tetragonal Ni4Si (space group No. 87)
functional: r2SCAN, from the Fermi surface
average plasma frequency: 4.49 eV

tetragonal Ba4Mg3AsO (space group No. 140)
functional: DFT-HSE06
calculated energy band gap: 0.00 eV

monoclinic Cu2Mn3O8 (space group No. 12), (100) surface plane, on: cation
functional: r2SCAN+U
adsorption energy E_ads of CO on a surface metal or metalloid cation: -0.62 eV
adsorption energy E_ads of H2O on a surface metal or metalloid cation: -0.92 eV
adsorption energy difference (CO minus H2O) at a metal or metalloid cation site: 0.30 eV

Cs2Cd2O3 (space group P21/m)
functional: DFT-r2SCAN
calculated minimum direct band gap: 1.43 eV

K2ZrO3 (space group C2/m)
functional: DFT-HSE06
calculated energy band gap: 5.68 eV

cubic HgBe3Te4 (space group No. 215), (110) surface plane
functional: r2SCAN+rVV10
surface energy: 0.42 J/m²

Cu11Sb3 (space group Amm2)
functional: DFT-r2SCAN
V/N: 14.0 A^3/atom
measured: volume = 13.92 Å³/atom (diffraction)

trigonal Yb4Mg2Sb2S3 (space group No. 164)
functional: DFT-HSE06
calculated minimum direct band gap: 1.37 eV